* X2-yttrium oxyorthosilicate [C2/c]: evGW0 from r²SCAN E_g^dir (evGW₀) 7.60 eV [expt.: optical gap = 6.69 eV (8 K)]